orthoferrosilite (FeSiO$_{3}$)
functional: r2SCAN0
formation energy: -2.62 eV/atom
experimental value: formation enthalpy = -1194.4 kJ/mol (ferrosilite, 298.15 K)

zero-dimensional perovskite Cs4PbBr6 (R-3c)
functional: PBE0
formation energy: -1.74 eV/atom

orthorhombic CuCs$_{2}$Cl$_{4}$ (Pnma, orthorhombic)
functional: optB88-vdW
formation energy: -1.64 eV/atom

triclinic Al$_{3}$SrLiN$_{4}$ (P$\bar{1}$, triclinic), on the r2SCAN structure
functional: CAM-B3LYP
computed band gap: 7.27 eV
experimental value: band gap = 4.7 eV

tiemannite (HgSe)
functional: HSE06+D3
formation energy: -0.28 eV/atom
experimental value: formation enthalpy = -43.3 kJ/mol, or -0.224 eV/atom

rhombohedral FeBiO$_{3}$ (R3c, rhombohedral)
functional: r2SCAN+U, corrected for spin-orbit coupling
formation energy: -1.44 eV/atom

Cu3PS4 (Pmn21), on the r2SCAN structure
functional: LC-ωPBE
computed direct band gap: 7.28 eV

tetragonal InPS$_{4}$ (I$\bar{4}$, tetragonal)
functional: r2SCAN+D3
lattice parameter a: 5.650 Å
lattice parameter c: 9.037 Å
experimental value: a = 5.6 Å (tetragonal)

hexagonal MnAs
functional: revPBE
lattice parameter a: 3.730 Å
lattice parameter c: 5.559 Å
experimental value: a = 3.71, c = 5.691 Å (NiAs type, 293 K)

monoclinic MnCoNiLi$_{3}$O$_{6}$ (C2, monoclinic)
functional: vdW-DF2
volume per atom: 9.0 Å^3/atom

bixbyite In$_{2}$O$_{3}$ (Ia$\bar{3}$, cubic)
functional: PBE0
formation energy: -1.66 eV/atom
experimental value: formation enthalpy = -925.79 kJ/mol (cubic, 298.15 K)

trigonal Ag$_{2}$RbSbS$_{4}$ (P3$_{2}$21, trigonal)
functional: PBE
computed direct band gap: 0.67 eV

HgCl (I4/mmm)
functional: r2SCAN+rVV10
formation energy: -0.74 eV/atom
experimental value: formation enthalpy = -265.22 kJ/mol for Hg2Cl2, or -0.68721 eV/atom (298 K)

Heusler MnRh$_{2}$Ge (Fm$\bar{3}$m, cubic)
functional: r2SCAN
cohesion energy: 5.07 eV/atom

XA-type CoFe$_{2}$Si
functional: BEEF-vdW
lattice parameter a: 5.622 Å
experimental value: a = 5.64 Å (polycrystal, 295 K, powder X-ray diffraction)

orthorhombic CrAs (Pnma, orthorhombic)
functional: rVV10
G (polycrystalline average): 64.8 GPa
isotropic Young's modulus: 154 GPa
isotropic Poisson ratio ν: 0.187
elastic constant C$_{11}$: 156 GPa
elastic constant C$_{12}$: 59.4 GPa
elastic constant C$_{13}$: 59.8 GPa

tetragonal TbB$_{4}$ (P4/mbm, tetragonal)
functional: PBE+D3
formation energy: -0.64 eV/atom

cubic LiH (Fm$\bar{3}$m, cubic), on the r2SCAN structure
functional: RPA
cohesion energy: 2.36 eV/atom
experimental value: cohesive energy = 112.1 kcal/mol, or 2.431 eV per atom (atomization energy per formula unit)

ferberite (WFeO$_{4}$) (P2/c, monoclinic)
functional: r2SCAN+D4
remark: in its own antiferromagnetic order
net magnetization: 0.00 μ_B/atom

BaGd2ZnO5 (Pnma)
functional: PBE
remark: of the electrons alone, at long wavelengths
refractive index: 2.19
birefringence magnitude: 0.0325

rock salt LiCl
functional: r2SCANh
bulk modulus K: 35 GPa
experimental value: bulk modulus = 29.8 GPa

wolframite-type MnWO4
functional: PBE0
Mn spin moment: 4.20 μ_B
experimental value: ordered moment = 4.5 μB (wolframite, monoclinic P2/c, for Mn, 9 K, neutron diffraction)

triclinic KSbSe$_{2}$ (P$\bar{1}$, triclinic)
functional: r2SCAN
formation energy: -0.82 eV/atom

CsBi3Se5 (Pnma)
functional: rVV10
lattice parameter a: 22.610 Å
cell parameter along the b axis: 4.228 Å
lattice parameter c: 12.637 Å
experimental value: a = 22.74, b = 4.171, c = 12.472 Å (293 K, diffraction, on the paper's own axes)

filled skutterudite Fe$_{4}$CeP$_{12}$ (Im$\bar{3}$, cubic)
functional: PBEsol
formation energy: -0.79 eV/atom

Ta4AlC3 (P63/mmc)
functional: vdW-DF2
bulk modulus K: 213 GPa
experimental value: bulk modulus = 261 GPa (powder, anvil cell compression)

zircon-type CrYO$_{4}$
functional: vdW-DF-cx
net magnetization: 0.17 μ_B/atom

B1 YS
functional: BEEF-vdW
G (polycrystalline average): 42.3 GPa
isotropic Young's modulus: 110 GPa
isotropic Poisson ratio ν: 0.302
elastic constant C$_{11}$: 227 GPa
elastic constant C$_{12}$: 25.7 GPa
elastic constant C$_{13}$: 25.7 GPa
experimental value: shear modulus = 48.9 GPa (from the elastic constants, on a single crystal), Young's modulus = 125.5 GPa (single crystal, isotropic average of ultrasonic single-crystal elastic constants), Poisson's ratio = 0.284 (single crystal, isotropic average of ultrasonic single-crystal elastic constants), C11 = 250 GPa, C12 = 20 GPa

LaRu4P12 (Im-3)
functional: optB86b-vdW
net magnetization: 0.00 μ_B/atom

C15 Rh$_{2}$Lu
functional: MS2
volume per atom: 16.8 Å^3/atom
experimental value: volume = 17.04 Å³/atom (diffraction)

orthorhombic Tl$_{3}$AsS$_{4}$ (Pnma, orthorhombic)
functional: r2SCANh
formation energy: -0.40 eV/atom

BaLa2In2Se7 (Pbam)
functional: r2SCAN0
lattice parameter a: 12.209 Å
cell parameter along the b axis: 13.030 Å
lattice parameter c: 4.208 Å